With r2SCAN, we obtain for Al2Ga2GeAs2Se (C2) a directionally averaged hole effective mass (harmonic mean) of 0.267 m_0, a maximum zone-centre vibrational frequency of the computational cell of 378.9 1/cm and a mixing energy relative to Ga4GeAs2Se and Al4GeAs2Se in the I-42m structure of 0.364 meV atom⁻¹.
Calculations on Li2Ga2Se3Te (C2) (biaxially strained by +1% in the (010) plane) with mBEEF yield a calculated minimum vertical band gap of 2.573 eV.
Calculations on the lead cadmium selenide PbCdSe2 (R3m) with MS-PBEl yield a calculated minimum vertical band gap of 1.466 eV.
Calculations on the tungsten niobium carbide W4NbC5 (Amm2) with HSE06 yield a density of electronic states g(E) within roughly 0.2 eV on either side of the Fermi level of 0.275 states/eV per atom.
Calculations on the strontium hafnium sulfide Sr2HfS4 (I4/mmm) with HSE06 yield a calculated E_gap of 1.35 eV.
Calculations on V4Se5S3 (Cm) with HSE06+D3(BJ) (remark: doubtful: the cell isn't fully relaxed) yield a formation energy from the elements of -0.95 eV per atom.
With MS-B86bl, we obtain for Si6GeSn5 (P3m1) (remark: doubtful: it includes the strain energy of another functional's geometry) a formation energy from the elements of 0.17 eV per atom.
Calculations on Zn2BC2 (I4/mmm) with r2SCAN yield a density of electronic states g(E) within roughly 0.2 eV on either side of the Fermi level of 0.141 states/eV per atom.
With LDA, we obtain for CdZn3S2Se2 (Amm2) (same cell size and shape as MgZn3S2Se2) a calculated minimum vertical band gap of 1.164 eV.
Calculations on HfZrSi (P4/nmm) with HISS yield a mean atomic volume of 19.2 Å^3/atom.
Calculations on the zirconium arsenide ZrAs (R3m) with r2SCAN yield a formation energy from the elements of -1.30 eV per atom.
With PBEsol, we obtain for In5As2Sb3 (R3m) (biaxially strained by -0.75% in the (11-20) plane) a mean atomic volume of 31.7 Å^3/atom.
Calculations on IrRh2Zn intermetallic (I4/mmm) with SevenNet-0 (machine-learned potential) (remark: doubtful: it relaxed to a cell whose proportions differ from the given one's by over 8%; without LO-TO splitting) yield a highest-frequency Γ mode without LO–TO splitting of 198 1/cm.
With HSE06, we obtain for the mercury zinc sulfide HgZnS2 (Pna2_1) (biaxially strained by -1% in the (001) plane) a mean atomic volume of 22.4 Å^3/atom.
Calculations on PbSnSTe (C2/m) with PBEsol yield a formation energy from the elements of -0.40 eV per atom.
Calculations on W3MoS2Se6 (P3m1) (biaxially strained by +1.5% in the (0001) plane) with r2SCAN+D3(BJ) yield a calculated E_gap of 0.32 eV.
With MACE-MPA-0 (machine-learned potential), we obtain for Zr2Fe2Sn (Cmmm) a wavenumber of the lowest-lying optical phonon at the Brillouin zone centre (negative if imaginary) of 85.18 1/cm.
Calculations on Ti2Ga intermetallic (P6_3/mmc) with PET-OMAD-S (machine-learned potential) yield an elastic stiffness constant C44 of 62.97 GPa, an isotropic Poisson ratio (VRH) of 0.297, a longitudinal sound velocity vl (polycrystalline) of 5.857 km s⁻¹, a speed of sound (shear waves, polycrystal) of 3.148 km s⁻¹ and an elastic Debye temperature θD of 419.3 K.
With HSE06, we obtain for the magnesium zinc oxide MgZnO2 (P4/nmm) a calculated minimum vertical band gap of 4.644 eV. As measured, MgZnO2 (alloy, P63mc) has a band gap of 4.5 eV (film).
With PET-MAD-S 1.6 (machine-learned potential), we obtain for the copper scandium telluride CuScTe2 (I-42d) an arithmetic mean of the Voigt and Reuss shear moduli of 7.22 GPa, an E_VRH of 20.63 GPa, an elastic stiffness constant C11 of 56.15 GPa, an elastic stiffness constant C12 of 43.32 GPa, an elastic stiffness constant C13 of 45.22 GPa and an elastic stiffness constant C33 of 50.99 GPa.
Calculations on LiGaSTe (I212121) with HISS yield a mean atomic volume of 24.1 Å^3/atom.
With r2SCAN, we obtain for B1 CsF (biaxially strained by +0.75% in the (001) plane) a strain energy Es of 0.261 meV atom⁻¹ and an avg. in-plane stress (+ = tension) of 0.415 GPa.
Calculations on rock-salt BaO (Fm-3m) (+1.5% shear strain between [001] and [110]) with r2SCAN (remark: without LO-TO splitting) yield a highest-frequency Γ mode without LO–TO splitting of 105 1/cm. Experiment gives unstrained BaO (Fm-3m) a highest zone-centre phonon of 146 cm⁻¹ (infrared TO mode).
Calculations on the magnesium oxide MgO (P4_2/mnm) (ε_[110] = -1%, uniaxial) with r2SCAN yield a strain energy Es of 0.614 meV atom⁻¹ and a uniaxial stress σ (positive in tension) of -1.441 GPa.
Calculations on NbWSbP (Imm2) with r2SCAN yield a formation energy from the elements of -0.24 eV per atom.
Calculations on MgHfSiO5 (Cc) with r2SCAN yield a mean bond length between the Hf site and its 6 nearest neighbours of 2.078 angstrom.
Calculations on B2NP (P-4m2) with PBEsol (remark: doubtful) yield an average ε∞ of 8.506, a κl,avg (300 K) of 95.21 W m⁻¹ K⁻¹, a lattice thermal conductivity perpendicular to the c axis at 300 K of 104.3 W m⁻¹ K⁻¹, a lattice thermal conductivity κL along c at 300 K of 77.04 W m⁻¹ K⁻¹, an average κL at 300 K (isotopically pure) of 100.8 W m⁻¹ K⁻¹ and a mean long-wavelength refractive index of 2.917.
With r2SCAN+D3(BJ)-ATM, we obtain for Zr2Ta2Au intermetallic (I4/mmm) a ρλ along the c-axis of 12.40 10⁻¹⁶ Ω m².
Calculations on the hafnium aluminum silicide HfAl2Si (I-4m2) with OFR2 yield a mean atomic volume of 15.9 Å^3/atom.
Calculations on MgBiSbF12 (P1) (+3% biaxial strain in the (001) plane, other dimensions held) with r2SCAN+D3(BJ) yield a strain energy Es of 4.713 meV atom⁻¹ and an avg. in-plane stress (+ = tension) of 1.746 GPa.
Calculations on AuCu3 intermetallic (I4/mmm) with BEEF-vdW yield a density of electronic states g(E) within roughly 0.2 eV on either side of the Fermi level of 0.296 states/eV per atom and an average Fermi velocity of 10.58 10⁵ m/s.
With LDA, we obtain for Mn5Al2 intermetallic (R-3m) a net magnetic moment μ of 0.06 μB per atom.